compound, symmetry, system, theory, remark, result, measured
copper antimony ditelluride (CuSbTe2), "Pnma, #62", -, DFT (r2SCAN), -, cell volume per atom 29 Å^3/atom, -
Ga2TaSbO8, Cmmm, -, DFT (LDA), doubtful: it includes the strain energy of another functional's geometry, E_form -2.3 eV atom⁻¹, -
LiCa2NSe, "P4/mmm, #123", -, DFT (PBEsol), -, compression modulus 64 GPa, -
NiSnF6, "R-3, #148", uniaxial [0001] strain of -2%, DFT (r2SCAN), -, lowest Γ-point phonon frequency excluding acoustic modes (imaginary reported as negative) 134.9 1/cm, -
L12 HfPt3, Pm-3m, -, PET-OMat-S (machine-learned potential), -, lowest Γ-point phonon frequency excluding acoustic modes (imaginary reported as negative) 109.6 1/cm, -
Ta2Nb3WC4, Pm, -, DFT (r2SCAN), -, compression modulus 281 GPa, -
InGaAl2N4, "P-42m, #111", (001)-plane biaxial strain: +1%, vdW-DF, -, energy relative to the unstrained structure 1.500 meV per atom; mean in-plane stress σ_∥ (positive = tensile) 1.863 GPa, -
gamma-MoC, P-6m2, +1% biaxial strain in the (0001) plane, r2SCAN+rVV10, -, electronic DOS in a window of about ±0.2 eV centered on the Fermi energy 0.202 states/eV per atom; average electron speed at the Fermi level 5.783 10⁵ m/s; energy relative to the unstrained structure 4.953 meV per atom; mean in-plane stress σ_∥ (positive = tensile) 7.637 GPa, -
NaHgSbS4, "I-4, #82", -, DFT (r2SCAN), -, E_form -0.4 eV atom⁻¹, -
TaTiPd4Zn2, Cmmm, -, optPBE-vdW, -, cell volume per atom 15 Å^3/atom, -
Cd2HgZnS4, "P3m1, #156", -, DFT (r2SCAN), -, electron effective mass m* 0.13 m_e, -
RbAu2PSe4, "I222, #23", -, hybrid DFT (HSE06), -, unit cell dimension a 6.437 angstrom; b 8.527 angstrom; c lattice constant 9.014 angstrom; mass per unit volume 5.546 g/cc; mean NN distance 2.464 angstrom, -
BNT (NaBiTi2O6), "R3, #146", lattice parameters set to NaBiHf2O6 values, r2SCAN+D3(BJ)-ATM, -, computed lowest direct band-gap energy E_dir 3.200 eV, "unstrained Bi0.5Na0.5TiO3 (rhombohedral perovskite, R3c): band gap 3.3 eV"
LaScNi2Al2, "P-3m1, #164", -, MACE-MPA-0 (machine-learned potential), -, E_form -0.5 eV atom⁻¹, -
Ru5GeSi4, P4/mmm, -, DFT (r2SCAN), -, unit cell dimension a 2.929 angstrom; c lattice constant 14.69 angstrom; mass per unit volume 9.093 g/cc; mean NN distance 2.529 angstrom, -
Nb2VS3, "R32, #155", -, hybrid DFT (HSE06), -, computed electronic band gap 0.0 eV, -
InGaPAs, P3m1, -, DFT (PBEsol), without LO-TO splitting, highest Γ-point phonon frequency 353 1/cm, -
Sc2TeS, "P6_3/mmc, #194", lattice parameters set to Y2TeS values, WC, -, electronic DOS in a window of about ±0.2 eV centered on the Fermi energy 0.436 states/eV per atom, -
LuAgOSe, "P4/nmm, #129", -, rMS-RPBEl, -, electron effective mass m* 0.18 m_e, -
Mg6CuGa, "I4/mmm, #139", -, SevenNet-0 (machine-learned potential), -, arithmetic mean of the Voigt and Reuss shear moduli 11.16 GPa; Young's modulus (Voigt–Reuss–Hill average) 31.01 GPa; C11 66.41 GPa; C12 29.64 GPa; C13 43.42 GPa; C33 52.89 GPa, -
cadmium monosulfide (CdS), "P4_2/mnm, #136", -, Stillinger-Weber (force field), -, cell volume per atom 27 Å^3/atom, CdS (F-43m): volume 24.81 Å³/atom (diffraction)
Ta3Co2Cu, "P-3m1, #164", -, PBEsol+DMFT, -, largest long-lived d-shell local moment in the paramagnetic state 0.153 μ_B; largest instantaneous d-shell moment m_inst 1.458 μ_B; effective mass enhancement 1.174, -
BaGaSiF, "P4/nmm, #129", -, DFT (PBEsol), -, compression modulus 51 GPa, -
Li2Ba2ZrSe5, C2/m, -, DFT (PBEsol), -, cell volume per atom 25 Å^3/atom, -